Calculated properties

compound, space group, case, theory, result, measured
Ru3Te5Se, #8, -, PET-OMat-S (machine-learned potential), ΔEf -0.2 eV atom⁻¹, -
indium oxyfluoride (InOF), #70, +1.5% biaxial strain in the (010) plane, DFT (PBE), maximum first-shell bond length around fluorine 2.153 Å; strain perpendicular to the (010) plane -1.489 %, -
Cu2HgTiTe4, #121, -, r2SCAN meta-GGA, crystallographic density Dx 6.349 g/cm³; average nearest-neighbor distance 2.624 Å; lattice constant a 6.153 Å; c-axis lattice parameter 12.24 Å; average Ti-site bond length (4 nearest neighbors) 2.638 Å, -
Rb2KVF6, Fm-3m, -3.6% uniaxial strain along [111], DFT (PBE), average volume per atom 18 Å³ per atom, unstrained Rb2KVF6 (Fm-3m): volume 17.36 Å³/atom (diffraction)
HfTaZr2Si4, #47, -, DFT (PBE), crystallographic density Dx 7.779 g/cm³; average nearest-neighbor distance 2.686 Å; lattice constant a 3.831 Å; b 4.802 Å; c-axis lattice parameter 7.592 Å; average Zr-site bond length (12 nearest neighbors) 2.943 Å, -
ordered HgSe0.2Te0.8, #8, -0.5% biaxial strain in the (001) plane, Stillinger-Weber (force field), average volume per atom 32 Å³ per atom, -
TaNbO5, P2/m, +1.2% biaxial strain in the (001) plane, PET-MAD-S 1.6 (machine-learned potential), elastic strain energy 0.628 meV per atom; half-trace of the in-plane stress tensor (compression negative) 0.530 GPa, -
ordered Ba0.5Ca0.5SnO3, #123, -, r2SCAN meta-GGA, effective mass of electrons 0.22 mₑ, -
hexagonal tungsten carbide, #187, +3.6% shear strain between [1-100] and [11-20], SCAN, computed bandgap energy 0.0 eV, "unstrained WC (P-6m2): band gap 0 eV (a metal, no gap)"
NiMn, P4/mmm, on the lattice of NiPt, DFT (PBEsol), average nearest-neighbor distance 2.603 Å; average Mn-site bond length (12 nearest neighbors) 2.629 Å, -
GaIn3N4, P3m1, +3.6% shear strain between [11-20] and [0001], PET-MAD-S 1.6 (machine-learned potential), elastic strain energy 3.166 meV per atom; shear stress 1.914 GPa, -
SrAl2ZrO6, I-42m, at 5 GPa, PBE0@PBE, computed minimum direct band gap 5.435 eV, -